Simulation summary

With r²SCAN, we obtain for Si1 Sn1 [I4̄m2] (under 6 GPa) a cell length a of 5.212 Å, a unit-cell edge length c of 2.955 Å, a density ρ of 6.072 g cm⁻³, a ⟨dNN⟩ of 2.709 Å, a d_min(Si–first shell) of 2.709 Å and a distance from silicon to the furthest atom in its first coordination sphere of 2.955 Å.

With SevenNet-l3i5 (machine-learned potential), we obtain for Br12 Cs4 Ga1 Nb1 [R3̄m] (remark: without LO-TO splitting) a highest Γ-point phonon frequency of 229 1/cm.

With PET-OMat-S+D3(BJ) (machine-learned potential), we obtain for As1 B1 Ga1 N1 [P6̄m2] a ΔHf of 0.19 eV/atom.

With GGA-PBEsol, we obtain for As4 Ga5 P1 [R3m] (remark: without LO-TO splitting) a highest Γ-point phonon frequency of 357 1/cm.

With GGA-PBEsol, we obtain for LaLuAl2O6 [P4/mmm] a cell volume per atom of 10.3 Å3/atom.

With PBE+U, we obtain for Co1 Na3 O3 Tl1 [Cc] a cell length a of 11.31 Å, a unit cell dimension b of 5.784 Å, a unit-cell edge length c of 9.117 Å and a cell angle beta (conventional cell) of 114.5 degrees.

With EAM (force field), we obtain for G-phase Zr₆Co₇Al₁₆ (under uniaxial strain of -1% in the [001] direction) a cell volume per atom of 16.3 Å3/atom.

Calculations on Cu1 Zr1 [Pm3̄m] (+1.5% biaxial strain parallel to (111)) with LDA yield a DOS within ~0.2 eV of EF of 1.333 states/eV per atom, an average vF of 3.075 10⁵ m/s and a ΔE vs. the undeformed cell of 4.292 meV per atom.

Calculations on GeSi5C6 [P3m1] (-4.5% biaxial strain in the (0001) plane, other dimensions held) with GGA-PBE yield a ΔE vs. the undeformed cell of 85.97 meV per atom and an average in-plane normal stress (+ tensile, − compressive) of -31.28 GPa.

With GGA-PBE, we obtain for hexagonal MnPtGa (ferromagnetic (0001) sheets with alternating magnetization) a cell length a of 4.357 Å, a unit-cell edge length c of 5.518 Å, a density ρ of 11.70 g cm⁻³ and a ⟨dNN⟩ of 2.597 Å. When MnPtGa (P63/mmc) is measured, a = 4.334, c = 5.583 Å (single crystal, 300 K, single-crystal X-ray diffraction).

With vdW-DF-C09, we obtain for Al2 Mg1 O6 Si1 [P6̄m2] a ΔHf of -2.70 eV/atom.

With GGA-PBEsol, we obtain for Ge1 Mn3 [Pm3̄n] (under uniaxial strain of -1% in the [001] direction) a cell volume per atom of 11.1 Å3/atom.

With r²SCAN, we obtain for ThAl [Cmcm] a lowest Γ-point phonon frequency excluding acoustic modes (imaginary reported as negative) of 83.60 1/cm.

Calculations on Ba1 Hf1 O2 S1 [P4mm] with revPBE (remark: doubtful) yield a hole conductivity effective mass (directional harmonic mean) of 1.034 m₀.

With r²SCAN, we obtain for Cd1 O3 S1 Zn3 [Pm] a lowest Γ-point phonon frequency excluding acoustic modes (imaginary reported as negative) of 43.61 1/cm.

Calculations on Co1 Mn1 O5 Sr2 [P4/mmm] with revPBE yield a DOS within ~0.2 eV of EF of 0.656 states/eV per atom, a spin polarization ratio near the Fermi energy of -71.04 % and a largest on-site spin moment of 3.174 μB.

Calculations on S1 Se1 Zn2 [P3m1] (under 3 GPa) with Stillinger-Weber (force field) yield a lowest Γ-point phonon frequency excluding acoustic modes (imaginary reported as negative) of 60.03 1/cm.

With GFN1-xTB (tight binding), we obtain for S1 Se1 W1 [P3̄m1] a calculated direct gap Eg,dir of 2.067 eV. In experiments on S1 Se1 W1 (alloy, P63/mmc), the optical gap is 1.77 eV (1 layer, micro-photoluminescence peak).

With PBE+D3(BJ), we obtain for Al1 B4 P5 [Cm] a ΔHf of -0.37 eV/atom.

Calculations on Ba2PbTi3O9 [P4/mmm] with GGA-PBE (remark: doubtful) yield a hole conductivity effective mass (directional harmonic mean) of 1.591 m₀.

Calculations on ScPb2PSe6 [Fm-3m] with PET-MAD-S 1.6 (machine-learned potential) yield a ΔHf of -0.33 eV/atom.

Calculations on Cd4 S2 Se1 Te1 [P3m1] with GGA-PBEsol yield a cell volume per atom of 27.9 Å3/atom.

With GGA-PBEsol, we obtain for Li1 Mg1 Sn1 [F4̄3m] a compression modulus of 37 GPa.

With LDA, we obtain for O4 Ti1 W1 [I4̄m2] (+1.5% biaxial strain parallel to (001)) a cell volume per atom of 10.7 Å3/atom.